Computed values

* InCl3 (indium trichloride) in C2/m: LDA (remark: doubtful: it includes the strain energy of another functional's geometry) heat of formation -1.31 eV per atom [experimental value: formation enthalpy -128.5 kcal/mol (298 K)]
* Cu3SbS4 in Pmn21, In substituting for Sb, 1 in 4: PBEsol DOS within ~0.4 eV of EF 0.383 states/eV per atom
* IrCr4Mo in F-43m, neutral missing molybdenum atom, 24-atom cell: PBEsol DOS within ~0.4 eV of EF 1.036 states/eV per atom
* ZrMg14Ca in P4/mmm: r²SCAN+SOC DOS within ~0.4 eV of EF 0.542 states/eV per atom
* MoV2HfO10 in Pmn21, titanium on the vanadium site (site 2 of 2), 1 in 4: TASK calculated largest energy gap near the Fermi level 2.718 eV, calculated energy of the lowest unoccupied state relative to the highest occupied state 0.000 eV
* NiWSi in Pnma: r2SCAN heat of formation -0.35 eV per atom
* PtHfSe3Te in C2/m, 2D slab, 1 layer: rev-vdW-DF2 heat of formation -0.64 eV per atom
* (110)-oriented PdCoAs6 surface in C2/m, 8.9 Å film: LDA WF 4.98 eV
* Y4GeBiSe2 in P2/m, Pb substituting for Bi, 1 in 4: PBEsol DOS within ~0.4 eV of EF 0.275 states/eV per atom
* AlCu3Ni4 in I4/mmm: EAM (force field) (remark: doubtful: it relaxed to a cell whose proportions differ from the given one's by over 8%) bulk modulus B 110 GPa
* (100)-oriented Sn2RhLa surface in Cmcm, 6.8 Å film: HSE06 DOS within ~0.2 eV of EF 0.702 states/eV per atom
* Rb2P3 in Fmmm, neutral hydrogen interstitial defect, 30-atom cell: AM05 calculated energy of the lowest unoccupied state relative to the highest occupied state 0.049 eV
* triclinic copper(II) tungstate: PBEsol+U (remark: not the ground state; doubtful: the run may have ended in a false, metastable or unconverged electronic or spin state) maximum local spin moment 0.000 μ_B [experimental value: ordered moment 0.67 μB (triclinic cuproscheelite, for Cu)]
* (110)-oriented Au2PtLa8 surface in C2/m, 10.0 Å film: BLYP WF 1.55 eV
* Sn2Sc4N in I4/mmm: LDA DOS within ~0.4 eV of EF 0.650 states/eV per atom
* CsBrF in I4/mmm: PBEsol bulk modulus B 20 GPa
* (001)-oriented RhAsP surface in P21/c, 11.0 Å film: PBEsol surface energy σ 1.35 J m-2
* GaVO4 (gallium orthovanadate) in Cmcm, (110) surface, 4.6 Å film: SOGGA (remark: doubtful: it includes the strain energy of another functional's geometry) surface energy σ 0.64 J m-2
* (110)-oriented Bi2Ge2O7 surface in C2/m, 17.0 Å film: r2SCAN calculated Eg 2.70 eV
* HfV2O6 in C2/m: r²SCAN+D3(BJ) average electron effective mass 1.77 m_0
* In3N2P in R3: BLYP+D3(BJ) calculated energy of the lowest unoccupied state relative to the highest occupied state 0.000 eV
* Sc5In2Al in I4/mmm, (100) surface, 8.9 Å film: PBEsol WF 3.56 eV
* ordered Mg0.5Zn0.5Al2O4 in R3m, nitrogen on the oxygen site (next to 2 Al, 1 Mg and 1 Zn), 1 in 16: LC-ωPBE (remark: doubtful) calculated largest energy gap near the Fermi level 8.027 eV
* (001)-oriented CoMo5Ta6 surface in Immm, 13.5 Å film: WC DOS within ~0.2 eV of EF 0.848 states/eV per atom
* Ti5Sb3, slab model of the (101) surface, about 7 Å thick, with Hf for the outermost Ti: PBEsol WF 3.86 eV
* (101)-oriented RhIrTi4 surface in P4/mmm, 8.7 Å film: r2SCAN DOS within ~0.2 eV of EF 0.839 states/eV per atom
* TaAu2Cu in P4mm, (110) surface, 4.1 Å film: HSE06 WF 4.35 eV
* (100)-oriented Zn2CdS3 surface in Imm2, 9.7 Å film: r2SCAN IP 6.24 eV
* δ′-dititanium nitride, selenium on the nitrogen site, 1 in 10: PBEsol DOS within ~0.4 eV of EF 0.531 states/eV per atom
* AgIn3Sn2S8 in R3m, Te substituting for S (next to 1 Ag, 2 In and 1 Sn), 1 in 16: HSE03 (remark: doubtful: the average over energy may be far from the value at the Fermi level itself, and can even change the other way) DOS within ~0.4 eV of EF 0.058 states/eV per atom
* BaSi2 (barium silicide) in P6/mmm, (10-11) surface, 8.7 Å film: r2SCAN average nearest-neighbour interatomic distance 2.723 Å, distance between the top and bottom atomic planes of the slab 6.712 Å, minimum atomic pair distance r_min 2.360 Å
* Ti5Ge3 in P63/mcm: TPSS DOS within ~0.4 eV of EF 0.740 states/eV per atom